Calculated properties

| crystal | space group | theory | remark | result | lab value |
|---|---|---|---|---|---|
| Mg$_{3}$ZnO$_{4}$ (11$\bar{2}$0) | No. 186 | r²SCAN | - | surface formation energy 1.4 J/m2 | - |
| Li2BaO2 | P4/mbm | HSE06 | - | magnetization M 0.0 μ_B/atom | - |
| Ca5Cu2Ga2As4S2 | R3m | r2SCAN+rVV10 | - | magnetization M 0.0 μ_B/atom | - |
| LiAgZnSiO4 | Pc | r²SCAN | - | ε$_{elec}$ from r2SCAN 3.43 | - |
| Ta$_{2}$CSb$_{2}$ | No. 164 | r²SCAN | - | shear modulus G 31 GPa; elastic modulus 78 GPa | - |
| CaSb$_{2}$Br$_{2}$ | No. 166 | the study of doping limits (r2SCAN+rVV10, against HSE06's band edges) | - | p-type pinning level E$_{pin}$ − E$_{VBM}$ -0.74 eV; n-type doping limit (E$_{CBM}$ − E$_{F}$) 0.28 eV | - |
| zinc-blende ZnS | No. 216 | PBEsol with ACBN0's U's | - | mean Hubbard parameter U for the p states of the most electronegative anion (ACBN0) 4.6 eV | - |
| LiMgMnIn$_{13}$GaAs$_{16}$ | No. 1 | r2SCAN+rVV10 | - | bulk modulus K 59 GPa | - |
| MgRh$_{2}$Ge$_{2}$ | No. 164 | HSE06 | - | computed band gap 0.0 eV | - |
| high-BaSi$_{2}$O$_{5}$ | - | r²SCAN | - | density ρ 3.72 g/cm^3; energy above the lowest-energy combination of other phases -3 meV per atom; E$_{coh}$ 6.37 eV/atom | BaSi2O5 (orthorhombic, Pnma): density 3.7 g/cm³ (298 K) |
| CsBaAu$_{3}$ | No. 63 | r²SCAN | - | computed band gap 0.0 eV | - |
| AgNi$_{2}$SbTe$_{2}$ | No. 194 | r²SCAN | - | magnetization M 0.0 μ_B/atom | - |
| NaCl-type ThN (100) | - | r²SCAN | - | surface formation energy 1.2 J/m2 | - |
| HgGa2Se2 | R-3m | vdW-DF3-opt2 | - | E$_{f}$ -0.4 eV/atom | - |
| PbO | No. 74 | HSE06 | - | computed E$_{g}$ (direct) 2.91 eV; density ρ 8.20 g/cm^3; energy above the lowest-energy combination of other phases 38 meV per atom | PbO (P4/nmm): smallest direct gap 2.84 eV (300 K, optical absorption); PbO (litharge, tetragonal, P4/nmm): density 9.334 g/cm³ (X-ray) |
| NiPd$_{6}$Bi$_{4}$Te$_{4}$ | No. 156 | r²SCAN | the magnetic order is undecided | maximum local magnetic moment 0.26 μ_B; spontaneous magnetization 0.00 T; spin polarization ratio at the Fermi energy (absolute value) 0.00 %; ferromagnetic stabilization energy relative to the lowest competing magnetic order -1 meV per magnetic atom | - |